First-principles data

formula  space group  case  functional  remark  theoretical energy band gap [eV]  experiment
Fe5Co6Ga  #65  shear strain of +0.75% between the [001] and [010] directions  HSEsol  -  0.00  -
SrCa2In2As4  P1  P1 order  B3PW91  -  1.17  -
GaAs  #10  -  mBEEF  -  0.00  GaAs (sphalerite, F-43m): band gap = 1.43 eV (at Γ)
Mg2RuFeO6  #146  R3-type order, 100% pairs of dissimilar atoms  rVV10  doubtful: the result may owe much to the strain of another method's geometry  0.00  -
hcp Al  -  under uniaxial strain of +1.6% in the [0001] direction  PBEsol  -  0.00  unstrained Al (Fm-3m): band gap = 0 eV (a metal, no gap)
YNi2Zn  #51  -  HSE06  -  0.00  -
anticotunnite Li2O  -  -  HSE06  -  7.54  Li2O (Fm-3m): band gap = 8.0 eV (single crystal)
MnFe3Co2Ni2  #38  external pressure of 10 GPa  r²SCAN  -  0.00  -
C28H12F4N4O2S2  #2  -  SCAN0  -  1.49  -
cubic CaSiO3 perovskite  #221  external pressure of 9 GPa  DD-r²SCANH  -  7.93  -
Ga5ScN6  Pmm2  on the lattice of Ga5AlN6  MGGAC  -  3.00  -
AgFeSnSe4  #74  -  HSE06  doubtful  0.34  -
FePtNi2  #123  -  LDA  -  0.00  -
HgPb3Se2Te2  #65  +1.2% equibiaxial strain in (010)  WC  -  0.00  -
Sc2CoIn  #123  -  HISS  -  0.00  -
WPd8  I4/mmm  on the lattice of WRu8  PBEsol  -  0.00  -
ScAgHfSe4  Imma  -  SCAN+rVV10  -  0.59  -
FeI3  #148  at the lattice parameters of RuI3  HSE06  -  1.04  -
F  Cmce  -  QSGW  -  12.28  -
Co4RhNi  #187  -  HSE06  -  0.00  -
La3LuSc2O9  #156  -  HSE06  -  4.46  -
NbS3-I  #2  shear strain of +1.5% between the [100] and [010] directions  HSE06+D3  -  1.17  unstrained NbS3 (P-1): band gap = 1.0 eV (photoconduction edge)
hcp Co  P63/mmc  -2.4% uniaxial strain along [1-100], other dimensions held  HISS  -  0.00  unstrained Co (P63/mmc): band gap = 0 eV (a metal, no gap)
Mg3SnSi2O8  C2/m  -  Hartree-Fock  -  9.11  -
B2 IrAl  -  -  HSE06  -  0.00  -
TiAl2  #65  +2.25% equibiaxial strain in (100)  r²SCAN  -  0.00  -
Li3TaO4  #113  -  DD-r²SCANH  -  6.92  Li3TaO4 (alloy, Fm-3m): band gap = 4.65 eV
Mg2Ge5ZnO8  #99  external pressure of 1 GPa  HSE06  -  1.32  -
ThSi2-type YSi2  I41/amd  +1% biaxial strain in the (110) plane  LDA  -  0.00  unstrained YSi2 (phase not stated): band gap = 0 eV (metallic, no gap)
Ag4In4Se5S3  #1  -1% equibiaxial strain in (001)  sX-LDA  -  1.18  -
CsLiZrF6  #149  +3% equibiaxial strain in (0001)  HSE06  -  9.11  -
K2LiAs  #63  -  LDA  -  0.62  -